Calculated properties

* (110) ordered Zr₀.₅Ti₀.₅Si₂ surface (F222), 6.4 Å film: PBEsol (remark: doubtful: it includes the strain energy of another functional's geometry) surface energy per unit area 2.23 J/m²
* C₂NbSi (R3m), neutral Si vacancy, 28-atom cell, from the pure elements: PBE ΔEf 3.28 eV
* (10-10) 4H-Ge surface, 13.9 Å film, hydrogen-capped: rev-vdW-DF2 VBM depth below vacuum 4.39 eV
* GaInN₄ScY (Pmm2): SCAN (remark: doubtful: it includes the strain energy of another functional's geometry) alloy formation enthalpy from the Pmmm parent compounds Y₂ScInN₄ and Ga₂ScInN₄ -18.27 meV atom⁻¹
* ordered ZnSe₀.₅Te₀.₅ (P3m1): Stillinger-Weber (force field) Voigt–Reuss–Hill shear modulus 32.73 GPa, VRH-averaged elastic modulus E 86.16 GPa, C11 132.4 GPa, C12 63.28 GPa, C13 49.13 GPa, C33 118.7 GPa
* Bi₂S₃ (bismuth sulfide), ultrathin sheet: PET-MAD-S 1.6 (machine-learned potential) highest Γ-point phonon frequency of the simulation cell 304.2 cm-1
* PdCoSi₄ (palladium cobalt silicide) (P4/mmm), Au on the Pd site, 1 in 4: PBEsol substitution energy E_sub 1.40 eV
* HfSSe (Cm), ultrathin sheet, 1 layer: r2SCAN+D3(BJ) (remark: doubtful) electron band mass 0.41 m₀
* intermetallic IrCo (R-3m): PBE near-Fermi-level density of states (DOS, window half-width ≈ 0.2 eV) 1.306 states/eV per atom, ⟨vF⟩ 4.201 10⁵ m/s, spin polarisation in the vicinity of the Fermi level -7.43 %, maximum site-projected spin moment 1.326 μ_B
* (001) scheelite-type MoO₄Sr surface (I4₁/a), 6.1 Å film: SevenNet-l3i5 (machine-learned potential) surface energy per unit area 0.37 J/m²
* (11-20) ordered Ga₀.₈Al₀.₂Sb surface (R3m), 8.8 Å film: r2SCAN+D3(BJ) VBM depth below vacuum 4.82 eV
* (100) Cd₄MgSSe₄ surface (Imm2), 6.4 Å film: PBE+D3 electron affinity χ 3.73 eV
* Zr₂AlN (zirconium aluminum nitride) (P6₃/mmc), B on the N site, 1 in 8: WC near-Fermi-level density of states (DOS, window half-width ≈ 0.4 eV) 0.377 states/eV per atom
* MoSeTe (R3m): LDA calculated band gap 0.53 eV
* (001) B20 MnSi surface, 8.9 Å film: r²SCAN net magnetic moment μ 1.05 μB/atom
* (10-10) As₂In₆P₃Sb surface (P31m), 19.5 Å film: HSE06 calculated band gap 1.13 eV
* Zr₂HfNbO₈ (zirconium hafnium niobium oxide) (I-42m): PBE (remark: doubtful) near-Fermi-level density of states (DOS, window half-width ≈ 0.4 eV) 0.338 states/eV per atom
* ISSb (Pnma), neutral Sb-on-I antisite, 24-atom cell, from the pure elements: SevenNet-0+D3(BJ) (machine-learned potential) ΔEf 2.04 eV
* TiPdSi2 (Pmn21): PBE near-Fermi-level density of states (DOS, window half-width ≈ 0.2 eV) 0.419 states/eV per atom
* CsAg₂I₃ (cesium silver iodide) (Cmcm): PET-OMAD-S (machine-learned potential) ΔHf -0.78 eV/atom
* TaNbC (P3m1), Hf substituting for Nb, 25% Hf: PBE lattice parameter along the a axis 3.143 Å, c-axis lattice parameter 5.013 Å, avg. dopant–NN distance (3 neighbors) 2.265 Å, ΔV/V (per-atom volumes) 1.640 %
* In₅Ga₂AlSb₈ (indium gallium aluminum antimonide) (Amm2), neutral Ga-on-Sb antisite (next to 2 Ga and 2 In), 32-atom cell: r²SCAN average nearest-neighbor outward relaxation at the defect site -0.176 Å, maximum host-atom displacement 0.216 Å
* ScCu₂GaO₄ (scandium copper gallium oxide) (P-3m1): PBEsol calculated Eg (direct) 1.542 eV
* SSeZr (P3m1), ultrathin sheet, 5 layers: HSE06@PBE calculated Eg (direct) 2.234 eV
* Co (Fm-3m): PBE C44 139.7 GPa, maximum site-projected spin moment 1.661 μ_B, ν (Hill average) 0.291, vL (polycrystal) 6.116 km/s, polycrystalline transverse sound velocity 3.320 km/s, Debye characteristic temperature from elastic data 497.8 K [experimental value: C44 92 GPa (298 K), Poisson's ratio 0.337 (β (fcc), 298 K), Debye temperature 410 K (cubic); Co (P63/mmc): longitudinal speed of sound 5.732 km/s, transverse speed of sound 3.04 km/s (polycrystal); Co (cubic close-packed (fcc), nanocrystalline, Fm-3m): ordered moment 1.8 μB (film, 21.6 nm, for Co, 300 K, SQUID magnetometry)]
* CsCu2I3 (Cmcm), neutral I vacancy (4-fold site), 24-atom cell: HSE06 calculated largest gap near EF 1.787 eV, calculated energy of the lowest unoccupied state relative to the highest occupied state 0.763 eV, total spin magnetic moment of the cell 1 μ_B, maximum site-projected spin moment 0.073 μ_B
* PbGe (F-43m), (110) surface, 4.6 Å film: PBE surface energy per unit area 0.40 J/m²
* ordered WS₁.₅Se₀.₅ (Cm), ultrathin sheet, 2 layers: rev-vdW-DF2 (remark: doubtful) VBM depth below vacuum 4.77 eV
* C₃Ge₂Si₄Sn (R3m): r2SCAN+SOC near-Fermi-level density of states (DOS, window half-width ≈ 0.2 eV) 0.109 states/eV per atom
* ZrWSi (zirconium tungsten silicide) (Ima2): MACE-MPA-0 (machine-learned potential) Voigt–Reuss–Hill shear modulus 103.9 GPa, VRH-averaged elastic modulus E 263.8 GPa
* CGeSiSn (P3m1): PBE lattice parameter along the a axis 3.747 Å, c-axis lattice parameter 6.236 Å, density 5.068 g/cm3, mean NN distance 2.117 Å, minimum atomic pair distance r_min 1.915 Å
* Al2PAs (P3m1), (11-20) surface, 7.9 Å film: HSE06@PBE calculated band gap 2.52 eV